La3Pd4Si4 (Immm): calculated and measured properties

Band gap. In the lab it is 0 eV (a metal, no gap). Calculations give 0.00 eV with r2SCAN, 0.00 eV with r2SCAN+SOC, 0.00 eV with HSE06, 0.00 eV with PBEsol, 0.00 eV with optB88-vdW and 0.00 eV with TM.

Electron-phonon coupling. In the lab it is 0.52 (polycrystal, by McMillan's formula, McMillan formula with mu* = 0.13). Calculations give 0.73 with r2SCAN.

Debye temperature. In the lab it is 280 K (polycrystal, calorimetric, normal-state heat capacity). Calculations give 286 K with r2SCAN.

Superconducting temperature. Measurements give 2.15 K. Calculations give 4.1 K with r2SCAN, 4.5 K with r2SCAN, by McMillan's formula and 4.7 K with r2SCAN, by Allen and Dynes formula.